Formula & Symmetry & Case & Method & Volume [Å³/atom] & observed \\
\hline
α-tin monosulfide & Pnma, orthorhombic & - & rVV10 & 26.0 & volume = 24.19 Å³/atom (diffraction) \\
phenacite-type germanium nitride & - & uniaxial [1-100] strain of -1.5% & GGA-PBEsol & 12.3 & - \\
AgCuLi2S2 & P-6m2, hexagonal & at 12 GPa & GGA-PBEsol & 13.1 & - \\
GaO7ScSi2 & C2, monoclinic & - & SevenNet-l3i5 (machine-learned potential) & 11.2 & - \\
ordered Cd0.5Hg0.5Se & R3m, rhombohedral & -1% (0001) biaxial strain & r²SCAN & 29.0 & - \\
vanadium nitride & P63mc, hexagonal & - & GGA-PBE & 10.7 & VN (Fm-3m): volume = 8.77 Å³/atom (diffraction) \\
ordered GaTe0.25Se0.5S0.25 & P3m1, trigonal & ordered, space group P3m1, 25% unlike pairs & PBEsol+D3(BJ) & 23.6 & - \\
Al2Ni3 & P4/mmm, tetragonal & - & PET-OMat-S (machine-learned potential) & 11.8 & - \\
SnZr2CGe2 & I-4m2 & -4.5% biaxial strain in the (001) plane & LAK & 24.1 & - \\
CMoNbSi & P3m1, trigonal & - & rSCAN & 13.3 & - \\
palladium & Fm-3m, cubic & - & GGA-PBEsol & 14.6 & volume = 14.75 Å³/atom (diffraction) \\
PbCuH4 & P4/mmm & - & AM05 & 9.6 & - \\
CsRbPdIBr5 & Imm2 & - & r²SCAN & 34.8 & - \\
ordered ZnS0.8Se0.2 & I-4m2, tetragonal & -1.2% (001) biaxial strain & GGA-PBEsol & 19.6 & - \\
ordered GaSe0.25S0.75 & P-3m1, trigonal & ordered, space group P-3m1, 17% unlike pairs & PET-OMat-S+D3(BJ) (machine-learned potential) & 22.2 & - \\
NiPtF6 & R-3 & - & PET-OMat-S (machine-learned potential) & 12.8 & volume = 12.00 Å³/atom (diffraction) \\